formula	space group	system	measured	theory	remark	result
tetragonal ZrGeO₄	I4₁md, #109	-	ZrGeO4 (I41/a): volume = 10.41 Å³/atom (diffraction)	MACE-MPA-0 (machine-learned potential)	-	cell volume per atom 11.6 Å^3/atom
orthorhombic Sc₄AsSe₃	Cmmm, #65	under biaxial strain of +3% in the (001) plane, other dimensions fixed	-	DFT (PBEsol)	-	near-Fermi-level density of states (DOS, window half-width ≈ 0.2 eV) 0.498 states/eV per atom; strain energy 21.07 meV/atom; half-trace of the in-plane stress tensor (compression negative) 5.316 GPa
orthorhombic SrCaZnAs₂	Cmc2₁, #36	-	-	PBEsol+D3(BJ)	doubtful: it includes the strain energy of another functional's geometry	E_f -1.01 eV per atom
hexagonal GaAl₂N₃	P6₃mc, #186	pressure: 12 GPa	GaAl2N3 (alloy, P63mc): band gap = 4.87 eV (film, optical transmittance and reflectance)	DFT (PBEsol)	-	computed energy band gap 3.57 eV